[r²SCAN] InAlO3 in R3m, rhombohedral: unit-cell edge length a = 3.243 Å, unit cell dimension c = 17.94 Å, D_calc = 5.787 g cm⁻³, mean nearest-neighbour (NN) spacing = 1.936 Å, separation of the closest pair of atoms = 1.872 Å
[PBE] ordered W0.5Mo0.5Si2 in P4/mmm, tetragonal: unit-cell edge length a = 3.223 Å, unit cell dimension c = 7.870 Å
[rev-vdW-DF2] GeBi2Te4 in R-3m: unit-cell edge length a = 4.355 Å, unit cell dimension c = 41.59 Å, D_calc = 7.299 g cm⁻³, mean nearest-neighbour (NN) spacing = 3.043 Å, average layer spacing d_avg = 13.86 Å; vs expt.: a = 4.28, c = 39.2 Å (diffraction), density = 7.512 g/cm³ (trigonal, calculated from X-ray cell)
[PBEsol] cubic BaSnO3: unit-cell edge length a = 4.125 Å; vs expt.: a = 4.1 Å (perovskite)
[PBEsol] Li2BaMgP2O8 in P-3, trigonal, substitutional As impurity at the P site (AsP), 1 in 6: unit-cell edge length a = 5.068 Å, unit cell dimension c = 7.089 Å, ⟨d⟩ from the doped site to its 4 NNs = 1.708 Å, atomic volume change ΔΩ/Ω0 = 1.471 %
[PBE+D3(BJ)] ordered GaSe0.75S0.25 in Imm2, orthorhombic: unit-cell edge length a = 3.736 Å, lattice parameter b = 31.71 Å, unit cell dimension c = 6.465 Å
[PBE] Fe in I4/mmm, tetragonal, substitutional Pt dopant (PtFe), 1 in 32: unit-cell edge length a = 2.436 Å, unit cell dimension c = 3.693 Å, ⟨d⟩ from the doped site to its 12 NNs = 2.555 Å, atomic volume change ΔΩ/Ω0 = 1.737 %
[PBEsol] rock-salt SnP, substitutional Cd impurity at the Sn site (CdSn), 1 in 16: unit-cell edge length a = 5.502 Å, ⟨d⟩ from the doped site to its 6 NNs = 2.757 Å, atomic volume change ΔΩ/Ω0 = -0.706 %
[PBEsol] WMoN2 in P63/mmc: unit-cell edge length a = 2.832 Å, unit cell dimension c = 11.42 Å
[PBEsol] PbSi2Ge3 in Cm, monoclinic, substitutional Al impurity at the Si site (AlSi) (site 2 of 4), 12.5% Al: unit-cell edge length a = 21.44 Å, lattice parameter b = 4.065 Å, unit cell dimension c = 7.140 Å, ⟨d⟩ from the doped site to its 4 NNs = 2.472 Å, atomic volume change ΔΩ/Ω0 = 0.447 %
[PBEsol] Ca3BN3 in P4/mmm, tetragonal, substitutional C impurity at the N site (CN) (next to 1 B), 1 in 12: unit-cell edge length a = 3.510 Å, unit cell dimension c = 8.112 Å, mean dopant–nearest-neighbour distance = 1.427 Å, atomic volume change ΔΩ/Ω0 = -0.034 %
[r²SCAN] LuAlO3 in R3c, rhombohedral: unit-cell edge length a = 5.222 Å, unit cell dimension c = 12.68 Å, D_calc = 8.316 g cm⁻³, mean nearest-neighbour (NN) spacing = 1.938 Å, Lu–neighbour distance averaged over the 6 closest atoms = 2.313 Å; vs expt.: LuAlO3 (perovskite, Pnma): density = 8.34 g/cm³ (single crystal)